{"compound": "TlLuSe2", "space_group": "R-3m", "system": "compare: elements", "method": "RPBE", "volume calculated with the RPBE functional [Å³ per atom]": 29.97, "RPBE formation energy [eV/atom]": -1.299}
{"compound": "Mn2Ga5", "space_group": "P4/mbm", "experiment": "volume = 15.19 Å³/atom (293 K, diffraction)", "method": "DFT (r2SCAN)", "volume per atom [Å³ per atom]": 15}
{"compound": "KAgSe", "space_group": "P6_3/mmc", "experiment": "KAgSe (PbFCl type, P4/nmm): density = 4.84 g/cm³ (X-ray density, X-ray diffraction)", "method": "DFT (r2SCAN)", "density [g/cm^3]": 4.58, "E_hull (compound itself excluded from the hull) [meV/atom]": -18, "E_coh [eV/atom]": 2.90}
{"compound": "K2CoBr4", "space_group": "P2_1/m", "method": "r2SCAN+rVV10", "computed minimum vertical gap between the valence and conduction bands [eV]": 2.05}
{"compound": "TaVN2", "space_group": "P-6m2", "method": "DFT (r2SCAN)", "density [g/cm^3]": 11.10, "E_coh [eV/atom]": 6.84, "electronic DOS g(EF) [per eV per atom]": 0.05}
{"compound": "Bi2VO5", "space_group": "I4mm", "method": "r2SCAN+rVV10", "max. atomic moment [μ_B]": 0.68, "magnetic polarization J [T]": 0.00, "min(E_non-FM) − EFM [meV per magnetic atom]": -30.9}
{"compound": "LuBiV2O8", "space_group": "I-4m2", "method": "hybrid DFT (HSE06)", "computed energy band gap [eV]": 3.9}
{"compound": "LuBiF6", "space_group": "Fm-3m", "method": "DFT (r2SCAN)", "density [g/cm^3]": 4.86, "E_hull (compound itself excluded from the hull) [meV/atom]": 102, "E_coh [eV/atom]": 4.89}
{"compound": "CoOs4Ir4", "space_group": "I4/mmm", "method": "DFT (PBE)", "total magnetic moment per atom [μB per atom]": 0.0}
{"compound": "Cr5Si3", "space_group": "I4/mcm", "experiment": "density = 5.9 g/cm³ (tetragonal, from X-rays)", "method": "DFT (PBE)", "density [g/cm^3]": 6.07, "E_hull (compound itself excluded from the hull) [meV/atom]": 46, "E_coh [eV/atom]": 4.59, "electronic DOS g(EF) [per eV per atom]": 0.89}
{"compound": "KCuMoS4", "space_group": "P4/n", "method": "DFT (r2SCAN)", "total magnetic moment per atom [μB per atom]": 0.0}
{"compound": "BaMnON", "space_group": "P4/nmm", "system": "compare: mixture", "method": "DFT (PBEsol)", "volume calculated with the PBEsol functional [Å³ per atom]": 14.36, "PBEsol formation enthalpy ΔHf at 0 K [eV/atom]": -1.432, "largest atomic magnetic moment calculated with the PBEsol functional [μ_B]": 2.88}
{"compound": "LuOs2Ge2", "space_group": "I4/mmm", "method": "DFT (r2SCAN)", "density [g/cm^3]": 13.35, "E_coh [eV/atom]": 5.99, "electronic DOS g(EF) [per eV per atom]": 0.58}
{"compound": "BaCoN", "space_group": "P4/mmm", "method": "r2SCAN+rVV10", "volume per atom [Å³ per atom]": 20}
{"compound": "TiCoZnAl4", "space_group": "P4/mmm", "method": "DFT (r2SCAN)", "density [g/cm^3]": 4.50, "E_hull (compound itself excluded from the hull) [meV/atom]": 2, "E_coh [eV/atom]": 4.03, "electronic DOS g(EF) [per eV per atom]": 0.38}
{"compound": "BeAlGeN3", "space_group": "Cc", "method": "DFT (PBE)", "computed energy band gap [eV]": 3.5}